{"formula": "ScTlSnBr6", "sg": "P312", "case": "ε = +1.5% along [1-100], all other strain components zero", "xc": "r2SCAN", "ΔE vs. the undeformed cell [meV/atom]": 0.732, "uniaxial stress σ (positive in tension) [GPa]": 0.428}
{"formula": "WMoN2", "sg": "Amm2", "xc": "r2SCAN", "a-axis lattice constant [angstrom]": 2.858, "unit cell dimension b [angstrom]": 5.742, "lattice parameter c [angstrom]": 9.890, "mass per unit volume [g cm⁻³]": 12.59, "average nearest-neighbor distance [angstrom]": 2.160}
{"formula": "1T-SnSe2", "sg": "P-3m1", "case": "+1.5% uniaxial strain along [11-20]", "xc": "PET-OMat-S+D3(BJ) (machine-learned potential)", "ΔE vs. the undeformed cell [meV/atom]": 1.042, "uniaxial stress σ (positive in tension) [GPa]": 0.755}
{"formula": "Cr3Si-type V3Au", "case": "in the unit cell of V3Ga", "xc": "optB88-vdW", "net spin moment [μB per atom]": 0.09}
{"formula": "SiSn", "sg": "Pmma", "case": "+3.6% biaxial strain in the (001) plane", "xc": "OFR2", "volume per atom [A^3/atom]": 27.6}
{"formula": "PtPd2", "sg": "P-3m1", "case": "(0001) biaxial strain, ε = +2%", "xc": "SevenNet-0 (machine-learned potential)", "ΔE vs. the undeformed cell [meV/atom]": 11.56, "mean in-plane stress σ∥ (positive = tensile) [GPa]": 5.546}
{"formula": "TiTe2", "sg": "R-3m", "xc": "r²SCAN+D3(BJ)", "a-axis lattice constant [angstrom]": 3.755, "lattice parameter c [angstrom]": 20.63, "mass per unit volume [g cm⁻³]": 5.995, "average nearest-neighbor distance [angstrom]": 2.763, "lab value": "TiTe2 (CdI2 type, P-3m1): density = 6.26 g/cm³ (X-ray diffraction)"}
{"formula": "Sc2SbTe", "sg": "P4/mmm", "xc": "HISS", "calculated band gap Eg [eV]": 0.00}
{"formula": "Mn2CoGe", "sg": "F-43m", "xc": "r2SCAN", "a-axis lattice constant [angstrom]": 5.951, "mass per unit volume [g cm⁻³]": 7.610, "average nearest-neighbor distance [angstrom]": 2.577, "shortest Mn–neighbor distance in the first coordination shell [angstrom]": 2.577, "longest Mn bond length in the first coordination shell [angstrom]": 2.577, "lab value": "a = 5.8 Å (polycrystal, powder XRD)"}
{"formula": "BSeF", "sg": "P3m1", "xc": "SOGGA", "remark": "doubtful", "CBM effective mass [mₑ]": 0.38}
{"formula": "D022 TaPt3", "sg": "I4/mmm", "xc": "LDA", "formation enthalpy [eV per atom]": -0.73}
{"formula": "VGaFe2", "sg": "P4/mmm", "case": "in the unit cell of VGaRu2", "xc": "PBEsol+DMFT", "calculated band gap Eg [eV]": 0.00}
{"formula": "Ti3Cu", "sg": "Fm-3m", "case": "in the unit cell of Ti3Ir", "xc": "r2SCAN", "remark": "doubtful: the cells may be in different spin or electronic states, so their differences needn't come from the stated change", "net spin moment [μB per atom]": 1.08}
{"formula": "LN-type ZnSnO3", "xc": "SevenNet-l3i5 (machine-learned potential)", "formation enthalpy [eV per atom]": -1.52}
{"formula": "Co3RhSi8", "sg": "P422", "xc": "HSE06", "near-Fermi-level density of states (DOS, window half-width ≈ 0.4 eV) [states/eV per atom]": 0.244, "highest Gamma-point phonon wavenumber of the calculated cell [cm-1]": 441.6, "mixing energy relative to CoSi2 and RhSi2 in the I4/mcm structure [meV/atom]": 19.38}
{"formula": "ScAgS2", "sg": "P-421m", "xc": "r2SCAN", "remark": "without LO-TO splitting", "highest Γ-point phonon frequency [cm-1]": 313}
{"formula": "La2RuAlO6", "sg": "R-3", "xc": "r2SCAN", "near-Fermi-level density of states (DOS, window half-width ≈ 0.4 eV) [states/eV per atom]": 0.322, "DOS spin polarization near EF [%]": -90.13, "largest on-site spin moment [Bohr magnetons]": 0.647}
{"formula": "V2SnPtS8", "sg": "P3m1", "xc": "HSE06", "calculated band gap Eg [eV]": 0.00}
{"formula": "AlRuGa", "sg": "Pmmm", "xc": "SOGGA", "Poisson's ratio (Voigt–Reuss–Hill average)": 0.279, "longitudinal sound velocity vl (polycrystalline) [km s⁻¹]": 6.132, "isotropic aggregate VS [km s⁻¹]": 3.397, "θD^el [K]": 443.4}
{"formula": "ZrGeO4", "sg": "Cmmm", "case": "ε = -2.25% along [100], all other strain components zero", "xc": "HSE06+BSE", "BSE refractive index at 589 nm": 2.126}
{"formula": "LaAgOSe", "sg": "P4/nmm", "xc": "r2SCAN", "minimum optical phonon frequency ω_min at the Γ point (imaginary modes negative) [cm-1]": 41.17, "relative permittivity εr (electronic contribution, averaged over directions)": 6.719, "directionally averaged long-wavelength refractive index": 2.592}
{"formula": "Ag4TeSe", "sg": "P4mm", "xc": "r2SCAN", "volume per atom [A^3/atom]": 26.3}
{"formula": "Nb3MoRu2", "sg": "P4/mmm", "xc": "HSE06", "bulk modulus K [GPa]": 251}
{"formula": "CdGa4Sb4Se", "sg": "R3m", "xc": "LDA", "volume per atom [A^3/atom]": 27.8}